{"formula": "MoOCl₂", "sg": "C2/m", "xc": "RPBE", "remark": "it relaxed far from the starting structure", "volume [Å³/atom]": 24.9}
{"formula": "Zn₃In₂S₆", "sg": "P3m1", "xc": "PBE", "volume [Å³/atom]": 22.3, "observed": "volume 22.29 Å³/atom (diffraction)"}
{"formula": "wurtzite-stannite Cu₂CdGeS₄", "xc": "PBE+D3", "volume [Å³/atom]": 19.6, "observed": "volume 19.85 Å³/atom (diffraction)"}
{"formula": "cubic LaH₂", "xc": "rev-vdW-DF2", "volume [Å³/atom]": 14.9, "observed": "volume 15.09 Å³/atom (diffraction)"}
{"formula": "zinc blende HgTe", "xc": "RPBE", "volume [Å³/atom]": 38.5, "observed": "volume 34.01 Å³/atom (diffraction)"}
{"formula": "rock salt ScN", "xc": "rev-vdW-DF2", "volume [Å³/atom]": 11.3, "observed": "volume 10.94 Å³/atom (diffraction)"}
{"formula": "IrSe2", "sg": "Pnma", "xc": "LDA", "volume [Å³/atom]": 19.0, "observed": "volume 19.35 Å³/atom (diffraction)"}
{"formula": "cubic Laves phase LuIr₂", "xc": "B3LYP", "volume [Å³/atom]": 18.0, "observed": "volume 17.30 Å³/atom (diffraction)"}
{"formula": "KInS2", "sg": "C2/c", "xc": "PBEsol", "volume [Å³/atom]": 27.8, "observed": "volume 27.91 Å³/atom (diffraction)"}
{"formula": "orthorhombic Ag2SO4", "sg": "Fddd", "xc": "LDA", "volume [Å³/atom]": 12.8, "observed": "volume 13.40 Å³/atom (diffraction)"}
{"formula": "inverse Heusler Fe₂CoSi", "xc": "LAK", "volume [Å³/atom]": 11.5}
{"formula": "ZrI₃", "sg": "Pmmn", "xc": "LDA", "volume [Å³/atom]": 34.7, "observed": "ZrI3 (P63/mcm): volume 37.78 Å³/atom (diffraction)"}